{"compound": "Sr2ZrTiO6", "space_group": "I4/m", "method": "DFT (r2SCAN)", "computed largest gap near EF [eV]": 3.109, "computed highest occupied to lowest unoccupied eigenvalue gap [eV]": 3.109}
{"compound": "MgGa2GeN4", "space_group": "Pmm2", "system": "+2% biaxial strain in the (001) plane, indexed on the ordered cell", "method": "DFT-PBE", "computed largest gap near EF [eV]": 0.971, "computed highest occupied to lowest unoccupied eigenvalue gap [eV]": 0.971}
{"compound": "InAlO3", "space_group": "P6_3/mmc", "method": "B3LYP", "computed largest gap near EF [eV]": 4.418, "computed highest occupied to lowest unoccupied eigenvalue gap [eV]": 4.418}
{"compound": "Ba3SSe2", "space_group": "P-6m2", "method": "HSEsol", "computed largest gap near EF [eV]": 2.829, "computed highest occupied to lowest unoccupied eigenvalue gap [eV]": 2.829}
{"compound": "Na2ZnSe2", "space_group": "Ibam", "method": "HSE06@PBE", "computed largest gap near EF [eV]": 2.679, "computed highest occupied to lowest unoccupied eigenvalue gap [eV]": 2.679, "observed": "band gap 2.9 eV (powder, diffuse reflectance)"}
{"compound": "SnSiO4", "space_group": "Pc", "system": "aluminum atom occupying a silicon lattice site, 1 out of 4", "method": "DFT (LDA)", "computed largest gap near EF [eV]": 1.471, "computed highest occupied to lowest unoccupied eigenvalue gap [eV]": 0.859}
{"compound": "Ge3Si7", "space_group": "Cm", "system": "boron atom occupying a silicon lattice site (site 2 of 7), 1 out of 21", "method": "DFT-PBE", "computed largest gap near EF [eV]": 0.476, "computed highest occupied to lowest unoccupied eigenvalue gap [eV]": 0.000, "observed": "Si0.7Ge0.3 (alloy, amorphous): optical gap 1.5 eV (film, hydrogenated (a-SiGe:H), Tauc plot)"}
{"compound": "NaNbO3", "space_group": "R3c", "system": "nitrogen atom occupying an oxygen lattice site, doped with 16.7% nitrogen", "method": "DFT-PBEsol", "computed largest gap near EF [eV]": 0.919, "computed highest occupied to lowest unoccupied eigenvalue gap [eV]": 0.000, "observed": "undoped NaNbO3 (orthorhombic perovskite, Pbcm): band gap 3.45 eV"}
{"compound": "periclase (MgO)", "system": "fluorine atom occupying an oxygen lattice site, doped with 12.5% fluorine", "method": "DFT (r2SCAN)", "computed largest gap near EF [eV]": 4.591, "computed highest occupied to lowest unoccupied eigenvalue gap [eV]": 0.000, "observed": "undoped MgO (Fm-3m): band gap 7.77 eV"}
{"compound": "La2LuYO6", "space_group": "Pm", "method": "hybrid DFT (HSE06)", "computed largest gap near EF [eV]": 5.497, "computed highest occupied to lowest unoccupied eigenvalue gap [eV]": 5.497}
{"compound": "α-LiGaO2", "method": "DFT (LDA)", "computed largest gap near EF [eV]": 4.322, "computed highest occupied to lowest unoccupied eigenvalue gap [eV]": 4.322, "observed": "LiGaO2 (orthorhombic, Pna21): band gap 5.6 eV"}
{"compound": "spinel CdAl2Se4", "method": "PBE+D4", "computed largest gap near EF [eV]": 1.259, "computed highest occupied to lowest unoccupied eigenvalue gap [eV]": 1.259, "observed": "CdAl2Se4 (I-4): band gap 3.08 eV (13 K, optical energy gap)"}
{"compound": "Ge2SiN4", "space_group": "Cc", "method": "HSE06@PBE", "computed largest gap near EF [eV]": 3.682, "computed highest occupied to lowest unoccupied eigenvalue gap [eV]": 3.682}
{"compound": "rock-salt ScN", "space_group": "Fm-3m", "system": "neutral Sc vacancy, 32-atom cell", "method": "HSE03", "remark": "doubtful: the moment doesn't fit the electron count, so bands are partly filled on this k-mesh", "computed largest gap near EF [eV]": 1.099, "computed highest occupied to lowest unoccupied eigenvalue gap [eV]": 0.000, "M_tot per cell [μB]": 0.750, "largest local spin magnetic moment μ_spin [μB]": 0.088, "observed": "undoped ScN (Fm-3m): band gap 0.9 eV"}
{"compound": "hexagonal InGaO3", "space_group": "P63/mmc", "system": "Ge substituting for In, 16.7% Ge", "method": "DFT-PBEsol", "remark": "doubtful", "computed largest gap near EF [eV]": 1.295, "observed": "undoped InGaO3 (β-Ga2O3 type, C2/m): band gap 3.3 eV (approximate)"}
{"compound": "Si2C3", "space_group": "I-4m2", "system": "neutral helium interstitial defect, 50-atom simulation cell", "method": "HSE06@PBE", "computed largest gap near EF [eV]": 2.414, "computed highest occupied to lowest unoccupied eigenvalue gap [eV]": 2.414}